According to rev-vdW-DF2, Pd substituting for Cu (site 6 of 6) in Cu11Sb3 (space group Pm) (1 in 22) (remark: doubtful: it includes the strain energy of another functional's geometry) has a substitution energy of -0.60 eV.
At the DFT (PBEsol) level, the (100) surface of TiCoPtGa (space group I-4m2) (5.8 Å film) shows a density of states N(E) averaged over approximately EF ± 0.2 eV of 0.979 states/eV per atom.
At the DFT (r2SCAN) level, a Cs_Rb center (12-fold site) in CrH6Rb3 (space group Fm-3m) (1 in 12) shows a unit-cell parameter a of 8.861 Å, a doped-site bond distance d_avg, averaged over the 12 nearest neighbours of 3.213 Å and a change in average atomic volume of 1.027 %.
At the DFT (r2SCAN) level, a Mn_V center in α-vanadium pentoxide (space group Pmmn) (1 in 8) shows a substitution energy of 3.90 eV.
According to DFT (PBEsol), Ag2CoCu (space group P3m1) has a formation energy of 0.20 eV atom⁻¹.
At the DFT (PBEsol) level, a Fe_Ni center in Al4NiRu3 (space group I4/mmm) (1 in 4) shows a density of states N(E) averaged over approximately EF ± 0.4 eV of 0.557 states/eV per atom, a spin polarization around the Fermi energy of -14.91 %, a total spin moment per cell of 1.555 μ_B and a highest spin moment of any atom of 1.316 μ_B.
According to DFT (PBEsol), a Sc_Hf center (8-fold site) in GeHf3O8 (space group I-42m) (1 in 12) (remark: doubtful) has a substitution energy of 2.73 eV.
According to DD-RSH-CAM, a Mo_Ga center in zincblende gallium arsenide (space group F-43m) (1 in 16) has a computed largest eigenvalue gap in the neighborhood of the Fermi level of 0.802 eV, a computed E_LUMO − E_HOMO of 0.000 eV, a total spin moment per cell of 1 μ_B and a highest spin moment of any atom of 0.999 μ_B. In experiments on undoped GaAs (cubic, F-43m), the band gap is 1.35 eV.
According to hybrid DFT (HSE06), the (010) surface of La3ScO6 (space group Amm2) (14.0 Å film) has a mean nearest-neighbor separation of 2.168 Å, a separation of the film's two opposite outermost atomic planes of 12.72 Å and a shortest interatomic distance d_min of 1.858 Å.
According to DFT (PBEsol), a slab model of the (110) surface of AgAuCaSr (about 8 Å thick) has a density of states N(E) averaged over approximately EF ± 0.2 eV of 0.659 states/eV per atom.
At the vdW-DF2 level, NOSb (space group Cc) shows a reciprocal of the direction-averaged inverse hole effective mass of 2.576 m_e.
At the DFT (PBEsol) level, NiTi martensite shows an atomic volume of 13.3 Å^3/atom. In the lab, it shows a volume of 13.70 Å³/atom (diffraction).
At the DD-r²SCANH level, a Sb_Te center (site 4 of 6) in Cd5HgMg2Te8 (space group Cm) (6.25% Sb) shows a computed E_LUMO − E_HOMO of 0.000 eV.
According to hybrid DFT (HSE06), the (11-20) surface of V4ZnC2S (space group P-6m2) (4.5 Å film) has a density of states N(E) averaged over approximately EF ± 0.2 eV of 0.370 states/eV per atom.
According to DFT (PBEsol), the (110) surface plane of CuTiZr2 (space group P4/mmm) (6.5 Å film) has a surface energy σ of 1.84 J m-2.
According to r²SCAN+D3(BJ), the (100) surface of CaY2O2 (space group I4/mmm) (7.8 Å film) has a surface energy σ of 0.91 J m-2.